Computed values

Within RPBE, a (110) slab of Pd16B3 (space group No. 15) is found to have a surface energy γ of 1.28 J/m^2.

lead selenohypodiphosphate (Pb2P2Se6) (space group No. 14) was studied in HSE06 with spin-orbit coupling where it matters, averaged at 300 K, over all directions, where its HSE06 mean hole effective mass m_h* equals 1.85 m₀.

Within r2SCAN, the (10-10) surface of Li3Pd3Be2 (space group P-62m) (another cut) is found to have a surface energy γ of 1.07 J/m^2.

Within r2SCAN, the (100) surface of SrTi2O5 (space group Pnma) is found to have a valence band maximum below the vacuum level of 5.57 eV.

Within the study of a defect (r2SCAN, along one configuration coordinate), the point defect Cr_V in SnV4O12 (space group No. 5) is found to have a FWHM of the defect emission band at 300 K of 0.69 eV and a defect Huang-Rhys factor S of 9.4.

Sr4Rh (space group Cmce) was studied in r2SCAN, where its E_surf for the lowest-energy termination of the most easily formed face equals 0.30 J/m^2 and its Φ (lowest-energy face, lowest-energy termination) equals 2.56 eV.

Within r2SCAN, ErNi4In (space group No. 216) is found to have an average volume per atom of 14.0 Å^3/atom.

Mg6In2N (space group No. 123) was studied in PBEsol, where its total magnetic moment per atom equals 0.00 μB per atom.

orthorhombic bismuth metasilicate (space group No. 36) was studied in r2SCAN, where its self-trapped hole level depth equals 1.16 eV and its self-trapping energy for holes equals 0.32 eV.

K2SrCdSb2 (space group No. 26) was studied in r2SCAN+rVV10, where its B_0 equals 27 GPa.

Within r2SCAN+rVV10, La3TlO (space group No. 221) is found to have an average volume per atom of 25.9 Å^3/atom.

allabogdanite (diiron phosphide) was studied in r2SCAN, where its density ρ equals 7.12 g/cm³, its E_hull (compound itself excluded from the hull) equals 7 meV/atom, its cohesive energy (E_coh) equals 4.56 eV per atom and its D(E_F) equals 0.23 per eV per atom. Measurements on it find a density of 6.86 g/cm³ (allabogdanite).

The (21-31) surface of Co4GaGe3 (space group R3) was studied in RPBE, where its surface energy γ equals 1.24 J/m^2.

Within r2SCAN+D4, stibioclaudetite (SbAsO3) (space group P21/c) is found to have a shear modulus of 18 GPa and a Young's modulus E of 42 GPa.

RuSeS (space group No. 198) was studied in r2SCAN, where its total magnetic moment per atom equals 0.00 μB per atom.

Within HSE06+D3, chalcopyrite MgSiAs2 (space group I-42d) is found to have an average volume per atom of 22.4 Å^3/atom.

Within rev-vdW-DF2, the (0001) surface of SbAs (space group R3m) is found to have a surface energy γ of 0.33 J/m^2.

A (010) slab of ordered Mg0.125Cd0.875In2Br4 (space group No. 12) was studied in r2SCAN, where its surface energy γ equals 0.14 J/m^2.

Within r2SCAN+rVV10, the neutral point defect V_Cu in Cu2HgSnSe2S2 (space group No. 5) (Cu-rich) is found to have an E_form of 0.60 eV.

Within r2SCAN, MgTiN2 (space group No. 8) is found to have an average volume per atom of 9.8 Å^3/atom.

CsScSe2 (space group R-3m) was studied in HSE06, where its calculated VBM–CBM gap equals 2.16 eV.

Within HSE06, Sc2SiSe (space group No. 63) is found to have a total magnetic moment per atom of 0.00 μB per atom.

Within a calculation of Ce³⁺'s light (r2SCAN+U ΔSCF and a learned potential's force constants), BaMg2O3 (space group No. 71) is found to have a Ce³⁺ emission bandwidth at 300 K (each of the two bands) of 183 meV.

L12 MnPt3 (space group No. 221) was studied in r2SCAN, where its average volume per atom equals 14.9 Å^3/atom. In the lab, MnPt3 (Pm-3m) shows a volume of 14.83 Å³/atom (diffraction).